Computed values

Within HSE06, Mn16PtCr7O32 [#2] is found to have a calculated band gap of 2.27 eV. La16CuO16Se3S8 [#8] was studied in HSE06, where its calculated band gap equals 1.17 eV. Cd4BeTe5 [#82] was studied in G0W0 with spin-orbit coupling, where its calculated band gap equals 1.90 eV. Within HSE06, chalcopyrite ZnSnSb2 is found to have a calculated band gap of 0.58 eV. Experiment gives it a band gap of 0.4 eV. Within r2SCAN, Sr3Cd2Sn3 [#63] is found to have a calculated band gap of 0.00 eV. BiSbS3 [#62] was studied in DD-RSH-CAM with spin-orbit coupling, where its calculated band gap equals 1.60 eV. Within DD-RSH-CAM with spin-orbit coupling, AgCd2InS4 [#31] is found to have a calculated band gap of 2.43 eV. tetradymite-type Bi2Te2Se [R-3m] was studied in HSE06, where its calculated band gap equals 0.50 eV. Experimentally, Bi2Te2Se (R-3m) has a band gap of 0.3 eV (kawazulite, rhombohedral tetradymite-type, single crystal, 295 K, infrared reflectance with Kramers-Kronig analysis).